formula	symmetry	case	theory	remark	result	measured
AuAg3In	R3m	(11-20) surface, 7.4 Å film	r²SCAN	-	surface energy γ 0.76 J/m^2	-
SrPb₄Se₅(010)	Immm	12.2 Å film	r²SCAN	-	VBM depth below vacuum 4.53 eV	-
Ca₂AuGe₂	C2/m	-	r²SCAN	-	density of states within about 0.2 eV of the Fermi energy 0.286 states/eV per atom	-
Mg₂CdZnSe₄(112̄0)	P3m1	4.2 Å film	HSE	-	VBM depth below vacuum 6.78 eV	-
In₃Ga₃PAs₅	Pm	substitutional Sn impurity at the In site (next to 2 As and 2 P), 1 in 6	AM05	doubtful: it includes the strain energy of another functional's geometry	energy of substitution 0.86 eV	-
Al₂PBi	I4̄2d	substitutional O impurity at the P site, 1 in 8	GGA-PBEsol	-	energy of substitution -1.47 eV	-
Zr₄NbCN₄	Cm	neutral C interstitial, 30-atom cell	HSE	doubtful: the cells may differ in a second way, such as a distortion that only some of them made, so their differences needn't come from the stated change	density of states within about 0.4 eV of the Fermi energy 0.236 states/eV per atom	-
Fe₃CoNi₁₂	P4/mmm	-	HSE	-	E_form -0.22 eV per atom	-
RhPdCu6	P4/mmm	neutral Cu vacancy (next to 8 Cu and 4 Pd), 32-atom cell, from the pure elements	r²SCAN	-	formation enthalpy 1.16 eV	-
PuOF	P4/nmm	-	BEEF-vdW	-	net magnetization 1.67 μ_B/atom	-
U3Pt3Sn4	I-43d	-	HISS	not the ground state	density of states within about 0.4 eV of the Fermi energy 0.642 states/eV per atom; DOS spin polarization near EF -8.25 %; maximum spin magnetic moment on a single atom 2.009 μB	-
RbKFe₂Se₄	C2	substitutional Ni impurity at the Fe site (site 2 of 2), 1 in 8	PET-OMat-S (machine-learned potential)	-	energy of substitution 0.14 eV	-
Ir₃Co₅Ni₂	P3m1	substitutional Au impurity at the Ir site (next to 9 Ir and 3 Ni), 11.1% Au	GGA-PBEsol	-	density of states within about 0.4 eV of the Fermi energy 1.206 states/eV per atom; DOS spin polarization near EF -28.36 %; total spin moment per cell 30.04 μB; maximum spin magnetic moment on a single atom 1.747 μB	-
TlGeSbBr₆(112̄0)	P312	14.3 Å film	r2SCAN+SOC	doubtful: it includes the strain energy of another functional's geometry	surface energy γ 0.09 J/m^2	-
Zr3Ti3Sn2Pb	P-62m	-	GGA-PBEsol	-	E_form -0.41 eV per atom	-
chalcopyrite CuInSe₂	I4̄2d	substitutional Ni impurity at the Cu site, 10% Ni	MS1	doubtful: the moment doesn't fit the electron count, so bands are partly filled on this k-mesh	total spin moment per cell 1.25 μB; maximum spin magnetic moment on a single atom 0.977 μB	-
HfTi₂C(100)	Cmmm	4.6 Å film	PET-MAD-S 1.6 (machine-learned potential)	-	surface energy γ 2.06 J/m^2	-
Nb₈Fe₂PdSb₄	C2	substitutional Hf impurity at the Nb site, 1 in 16	PET-OMAD-S (machine-learned potential)	doubtful	energy of substitution -0.32 eV	-
ordered In₀.₂₅Ga₀.₇₅Se	-	substitutional Al impurity at the Ga site (site 3 of 3) in a sheet, 1 in 12	r²SCAN	doubtful	VBM depth below vacuum 6.12 eV	-
Au₂Cu₃Al₂	-	slab cut parallel to the (001) plane, about 13 Å thick (on the ordered crystal's own axes), with In for the outermost Al	DFT-LDA	-	calculated bandgap energy 0.00 eV	-
Mg₂PdAu₈(001)	C2/m	18.6 Å film	SOGGA	-	work function 4.74 eV	-
RhSn₂	I4/mcm	-	GGA-PBEsol	-	atomic volume 19.4 Å³/atom	volume 19.25 Å³/atom (diffraction)
Cu₂TeCl₆	-	neutral Cu-on-Te antisite in a sheet, 36-atom cell	GAM	-	work function 6.31 eV	-
NiTl2PbO6	C2	-	GGA-PBEsol	-	density of states within about 0.4 eV of the Fermi energy 0.519 states/eV per atom	-